At the r²SCAN+rVV10 level, PdSe₂ (palladium diselenide) [Pbca, No. 61] shows a lattice constant a of 6.204 Å, a lattice constant b of 6.206 Å and a lattice constant c of 6.205 Å. Experiment gives it a = 5.741, b = 5.866, c = 7.691 Å (powder, on the paper's own axes).
At the PBEsol level, ordered InP₀.₅As₀.₅(112̄0) surface [R3̄m, No. 166] (9.8 Å thick film) shows a mean distance to the nearest neighbour of 2.687 Å, a distance between the film's outermost nuclei of 7.718 Å and a shortest distance between two atoms of 2.622 Å.
At the LDA level, ordered RuCl₁.₅Br₁.₅ [Amm2, No. 38] (remark: doubtful) shows a density of states within about 0.4 eV of the Fermi level of 0.595 states/eV per atom.
At the HSE06@PBE level, a 2D sheet of ordered InSe₀.₇₅S₀.₂₅ [Pmn2₁, No. 31] (1 layer thick) (remark: doubtful) shows an ionization energy of 6.58 eV.
According to PBE, Ga substituting for Ge in GeSi2C2Sn [P3m1] (1 in 9) has a lattice constant a of 3.519 Å, a lattice constant c of 8.840 Å, a mean distance from the doped site to its 3 nearest neighbours of 2.304 Å and a change in volume per atom of -0.033 %.
According to PBE, TaS (tantalum monosulfide) [P6̄m2, No. 187] has a volume of 15.5 Å³ per atom.
At the PBEsol level, CSi₃(112̄0) surface [R3m, No. 160] (10.2 Å thick film) shows a work function of 4.75 eV.
According to HSE06@PBE, the (11-20) surface of CdHgZnS3 [P3m1] (4.0 Å film) has a calculated band gap of 2.91 eV.
According to SCAN, a 2D sheet of 3R-tungsten(IV) sulfide [R3m, No. 160] (1 layer thick) has a hole mass (harmonic mean over directions) of 0.384 m_e.
At the PBEsol level, NaCaHSiO4 [P21] shows a formation energy of -2.53 eV per atom.
According to PBEsol, P substituting for C (site 5 of 5) in SiC [P3m1] (1 in 20) (remark: doubtful: it includes the strain energy of another functional's geometry) has a substitution energy of 2.56 eV.
At the HSEsol level, a 2D sheet of ZrSeS (remark: doubtful) shows an electron affinity of 4.97 eV.
At the PET-OMat-S (machine-learned potential) level, a neutral Co monovacancy (site 2 of 2) in ordered Ta₀.₅Nb₀.₅Co₃ [P6̄m2, No. 187] (24-atom cell, μ_i = μ_i(pure element)) shows a formation energy of 1.85 eV.
According to PBEsol, NiAs-type SnCu(101̄0) surface [P6₃/mmc, No. 194] (10.7 Å thick film) (remark: doubtful) has a density of states within about 0.2 eV of the Fermi level of 0.468 states/eV per atom.
At the TPSS level, Ta₄GeC₃ [P4̄3m, No. 215] shows a density of states within about 0.4 eV of the Fermi level of 0.413 states/eV per atom.
At the PBE level, a substitutional P impurity at the Se site in B1 lanthanum monoselenide (1 out of 16) shows a substitution energy of 0.43 eV.
According to PBEsol, a substitutional Au impurity at the Mg site (12-fold site) in Mg₂In [P6̄2m, No. 189] (5.56% Au doping) has a lattice constant a of 8.291 Å, a lattice constant c of 3.324 Å, a mean distance from the doped site to its 12 nearest neighbours of 3.090 Å and a change in volume per atom of -2.028 %.
At the SCAN level, ordered Sn₀.₁₂₅Ge₀.₂₅Si₀.₆₂₅ [Cm, No. 8] (remark: doubtful: it includes the strain energy of another functional's geometry) shows an energy of mixing from Sn3Si5 and Ge3Si5 in the Cm structure of 19.67 meV/atom.
According to r²SCAN+rVV10, As substituting for Sb in zinc-blende InSb [F-43m] (1 in 16) has a calculated gap between filled and empty levels of 0.071 eV.
At the r²SCAN level, a neutral Se-on-Pt antisite defect (next to 3 S and 3 Se) in Pt₃S₂Se₄ [P3̄m1, No. 164] (36-atom cell, μ_i = μ_i(pure element)) (remark: doubtful: it includes the strain energy of another functional's geometry) shows a formation energy of 2.40 eV.
According to PBE, BaNb₂O₆ (barium metaniobate) [P3̄1m, No. 162] has a calculated band gap of 3.43 eV. In experiments on BaNb2O6 (C2221), the band gap is 3.84 eV (powder, diffuse reflectance).
At the PBE+D3(BJ) level, a 2D sheet of InGaSSe [Cm, No. 8] (1 layer thick) shows a cleavage energy of 0.30 J/m².
According to PBEsol, a neutral B interstitial defect in Ni₂TlS₂ [I4/mmm, No. 139] (calculated in a cell of 25 atoms) has a density of states within about 0.4 eV of the Fermi level of 0.750 states/eV per atom.
At the PBE level, GeSi₂N₄(010) surface [P2₁/m, No. 11] (7.5 Å thick film) shows a mean distance to the nearest neighbour of 1.715 Å, a distance between the film's outermost nuclei of 6.545 Å and a shortest distance between two atoms of 1.613 Å.